DFT results

1. CsKReBr₆ (space group F4̄3m): PET-OMat-S (machine-learned potential) (remark: not the ground state; without LO-TO splitting) highest zone-center phonon 202 cm⁻¹
2. GeCO₄ (space group I4̄): MACE-MPA-0 (machine-learned potential) (remark: without LO-TO splitting) highest zone-center phonon 929 cm⁻¹
3. CrFe5Ga2 (space group I4/mmm): r2SCAN (remark: doubtful: it relaxed to a cell whose proportions differ from the given one's by over 8%; without LO-TO splitting) highest zone-center phonon 298 cm⁻¹
4. In4GaAs5 (space group I-4): PET-OMat-S (machine-learned potential) (remark: without LO-TO splitting) highest zone-center phonon 225 cm⁻¹; vs lab value: In0.8Ga0.2As (alloy, F-43m): highest zone-centre phonon = 250 cm⁻¹ (far-infrared reflectivity)
5. SbB₂N₃ (space group P6₃/m): rVV10 (remark: without LO-TO splitting) highest zone-center phonon 1105 cm⁻¹
6. NbMo (space group Pm3̄m), ε = -3% along [110], all other strain components zero: PET-OMAD-S (machine-learned potential) (remark: without LO-TO splitting) highest zone-center phonon 262 cm⁻¹
7. GeIBr₂ (space group C2/m): PET-OMAD-S+D3(BJ) (machine-learned potential) (remark: without LO-TO splitting) highest zone-center phonon 310 cm⁻¹
8. C₇H₇N₅O₂S (space group P1̄): r2SCAN+D3(BJ) (remark: without LO-TO splitting) highest zone-center phonon 3592 cm⁻¹
9. Y₆Bi₅S (space group C2/m): PET-MAD-S 1.6 (machine-learned potential) (remark: without LO-TO splitting) highest zone-center phonon 190 cm⁻¹
10. C6ClI2N3O6 (space group C2): SevenNet-0+D3(BJ) (machine-learned potential) (remark: without LO-TO splitting) highest zone-center phonon 1586 cm⁻¹
11. PtAuAs₂ (space group P3̄m1): PBEsol (remark: without LO-TO splitting) highest zone-center phonon 172 cm⁻¹
12. AgBC₄As₄ (space group P4̄3m): PBEsol (remark: without LO-TO splitting) highest zone-center phonon 1331 cm⁻¹
13. Ni₂AuAgSn₄ (space group P2/m): HSE06 (remark: without LO-TO splitting) highest zone-center phonon 224 cm⁻¹
14. TiNb3Co2Si4 (space group C2): PBEsol (remark: without LO-TO splitting) highest zone-center phonon 495 cm⁻¹
15. InSe, two-dimensional structure: LDA (remark: without LO-TO splitting) highest zone-center phonon 233 cm⁻¹
16. IrPdGe₂Si₂ (space group R3̄m): MACE-MPA-0 (machine-learned potential) (remark: without LO-TO splitting) highest zone-center phonon 280 cm⁻¹
17. Rb2TlBr3 (space group Immm): r2SCAN (remark: without LO-TO splitting) highest zone-center phonon 101 cm⁻¹
18. SrAl₂P₂ (space group P6₃/mmc): LDA (remark: without LO-TO splitting) highest zone-center phonon 442 cm⁻¹
19. La2SnO2 (space group I4/mmm): PBEsol (remark: without LO-TO splitting) highest zone-center phonon 450 cm⁻¹
20. CrSbO₄ (space group Cmmm): CHGNet 0.3.0 (machine-learned potential) (remark: without LO-TO splitting) highest zone-center phonon 709 cm⁻¹
21. La₄PtZn₂Pd (space group Pmm2): PET-OMat-S (machine-learned potential) (remark: without LO-TO splitting) highest zone-center phonon 152 cm⁻¹
22. C₁₀H₂I₂O₂S₂ (space group P2₁/c): rVV10 (remark: without LO-TO splitting) highest zone-center phonon 3116 cm⁻¹
23. NbV3Ge8 (space group Immm): PET-OMat-S (machine-learned potential) (remark: without LO-TO splitting) highest zone-center phonon 254 cm⁻¹
24. Ca₃PbSe₄ (space group P4/mmm): MACE-MPA-0 (machine-learned potential) (remark: without LO-TO splitting) highest zone-center phonon 188 cm⁻¹